DFT results

Q: What does r²SCAN+U give for CaNiO6SrW [Pc]?
A: The atomic volume is 11.9 A^3/atom.

Q: What does r²SCAN give for Ca2Pd8PtSr [R-3m]?
A: The atomic volume is 18.6 A^3/atom.

Task: estimate the r²SCAN result for Sc3Y [Imm2].
Answer: atomic volume 27.1 A^3/atom

Task: estimate the r²SCAN result for IrO6PdRh [P-31c].
Answer: atomic volume 10.7 A^3/atom

Task: estimate the r²SCAN result for Fe5LaP3 [Cmcm].
Answer: atomic volume 14.4 A^3/atom

Q: What does r²SCAN give for CeEu4S5 [I4/mmm]?
A: The atomic volume is 25.0 A^3/atom.

Q: What does r²SCAN+rVV10 give for CH6Cl3HgN [P32]?
A: The atomic volume is 13.8 A^3/atom.

Task: estimate the r²SCAN+rVV10 result for C16H17NO [Pc].
Answer: atomic volume 8.7 A^3/atom

Task: estimate the r²SCAN+rVV10 result for Sc2Se6SnTl2 [C2/m].
Answer: atomic volume 27.8 A^3/atom

Task: estimate the r²SCAN+U result for O5SiVZn [P-1].
Answer: atomic volume 10.8 A^3/atom

Task: estimate the r²SCAN result for Pt4Si3Sr2Zn [P-4m2].
Answer: atomic volume 18.6 A^3/atom

Q: What does r²SCAN give for Sc6BiAs2Te3 [C2/m]?
A: The atomic volume is 24.1 A^3/atom.

Q: What does r²SCAN give for LaAlSi [P-6m2]?
A: The atomic volume is 23.1 A^3/atom.

Task: estimate the r²SCAN result for Rh7Sn3 [C2/m].
Answer: atomic volume 15.4 A^3/atom

Q: What does r²SCAN give for HfZr [P-6m2]?
A: The atomic volume is 22.9 A^3/atom.

Q: What does r²SCAN+rVV10 give for Ag2Cl2ITl [P21/m]?
A: The atomic volume is 27.9 A^3/atom.

Task: estimate the r²SCAN result for Ba3CaZn3 [Cmcm].
Answer: atomic volume 36.6 A^3/atom

Q: What does r²SCAN give for Cu5Pt6Ti [Cmmm]?
A: The atomic volume is 13.7 A^3/atom.

Q: What does r²SCAN give for F10Pb4Sn [R-3m]?
A: The atomic volume is 17.1 A^3/atom.

Task: estimate the r²SCAN result for NbFe4Ru [F-43m].
Answer: atomic volume 13.2 A^3/atom

Q: What does r²SCAN give for Eu2H5Ir [I4mm]?
A: The atomic volume is 13.2 A^3/atom.

Task: estimate the r²SCAN+rVV10 result for Ba2BiSbSn [Pmmn].
Answer: atomic volume 36.7 A^3/atom

Task: estimate the r²SCAN result for Sm3InN [Pm-3m].
Answer: atomic volume 24.1 A^3/atom
In the lab, it shows a volume of 23.64 Å³/atom (diffraction).

Task: estimate the r²SCAN+U result for F5OV3 [C2/m].
Answer: atomic volume 11.9 A^3/atom

Q: What does r²SCAN give for GaZr [I41/amd]?
A: The atomic volume is 19.2 A^3/atom.
In the lab, it shows a volume of 19.20 Å³/atom (diffraction).

Task: estimate the r²SCAN+rVV10 result for CsK2O [P-1].
Answer: atomic volume 43.2 A^3/atom

Q: What does r²SCAN+rVV10 give for SSb4Y5 [Immm]?
A: The atomic volume is 27.9 A^3/atom.

Task: estimate the r²SCAN+U result for Al2FeO4 [P1].
Answer: atomic volume 9.7 A^3/atom
In the lab, Al2FeO4 (Fd-3m) shows a volume of 9.69 Å³/atom (diffraction).

Task: estimate the r²SCAN result for CoNi3Sc2 [P63/mmc].
Answer: atomic volume 13.6 A^3/atom

Task: estimate the r²SCAN+rVV10 result for C13H14Br2 [P-1].
Answer: atomic volume 10.4 A^3/atom

Task: estimate the r²SCAN result for CoMgRhTi [F-43m].
Answer: atomic volume 13.9 A^3/atom

Task: estimate the r²SCAN result for AuNi2Ta [I-4m2].
Answer: atomic volume 13.7 A^3/atom